Formula, Symmetry, System, lab value, Theory, Remark, Result
WMoO6, "P4mm, No. 99", -, -, RPBE, doubtful: it relaxed to a cell whose proportions differ from the given one's by over 8%, highest zone-centre vibration of the computed cell 990.6 cm⁻¹
rutile HfO2, -, "(001) surface plane, 11.2 Å film", -, HSE06@PBE, -, ionization energy 6.7 eV
galena (PbS), "Fm-3m, No. 225", -, "volume 26.06 Å³/atom (250 K, diffraction)", DFT-PBE, -, volume 27 Å³/atom
Zn2SeTe, "P3m1, No. 156", -, -, PBE+D3, -, hole mass (harmonic mean over directions) 0.227 m_e